C2H8ClN5O (space group P-1), -1.5% uniaxial strain along [001]; r²SCAN+D3(BJ); longest distance from N to its first shell of neighbours 1.390 Å; mean transverse strain 0.574 %
monoclinic ZrTiFe₇ (space group Cm); MACE-MPA-0 (machine-learned potential); shear modulus (Hill average) 60.61 GPa; Young's modulus (Hill average) 161.0 GPa; Poisson's ratio (Hill average) 0.328; longitudinal speed of sound in a polycrystal 5.678 km/s; transverse speed of sound in a polycrystal 2.872 km/s; elastic Debye temperature 404.5 K
CuAlO2 (space group Pna21); PBEsol; formation energy -1.95 eV/atom
CoPd3Sn4 (space group P-3m1); PBEsol (remark: doubtful); transverse speed of sound in a polycrystal 2.189 km/s; elastic Debye temperature 274.9 K
C5H11NO2 (space group P21/c), at 4 GPa; r²SCAN+D3(BJ)-ATM; volume 6.8 Å³/atom [expt.: C5H11NO2 (P21/c) at ambient pressure: volume 8.79 Å³/atom (100 K, diffraction)]
monoclinic C₂H₈MgN₂O₄S₂ (space group P2₁/c), at a pressure of 8 GPa; optB86b-vdW; calculated smallest direct gap 3.785 eV
alpha-bismuth selenide, uniaxial [112̄0] strain of -0.5%; HSE06+D3; calculated smallest direct gap 0.927 eV; energy relative to the unstrained cell 0.162 meV/atom; uniaxial stress, positive in tension -0.336 GPa [expt.: unstrained Bi2Se3 (tetradymite, R-3m): band gap 0.27 eV (298 K)]
tetragonal Ni₄Al (space group I4/m); r2SCAN; volume 10.9 Å³/atom
tetragonal LaYSc₂O₆ (space group P4/mmm); r2SCAN; lattice constant a 4.026 Å; lattice constant c 8.048 Å; density 5.268 g/cm³; mean distance to the nearest neighbour 2.170 Å
tetragonal HfZr₂Zn₃ (space group I4/mmm); r2SCAN; lattice constant a 4.676 Å; lattice constant c 19.87 Å; density 8.516 g/cm³; mean distance to the nearest neighbour 2.851 Å
tetragonal Fe₂CoAlC (space group P4/mmm), at a pressure of 6 GPa; PBEsol; change in volume -2.462 %
Ga3Al5P7As (space group R3m), +1.5% biaxial strain in the (0001) plane; HSE06; lattice constant a 3.939 Å; lattice constant c 75.58 Å; density 3.118 g/cm³; mean distance to the nearest neighbour 2.376 Å; shortest distance from Ga to its first shell of neighbours 2.373 Å; longest distance from Ga to its first shell of neighbours 2.399 Å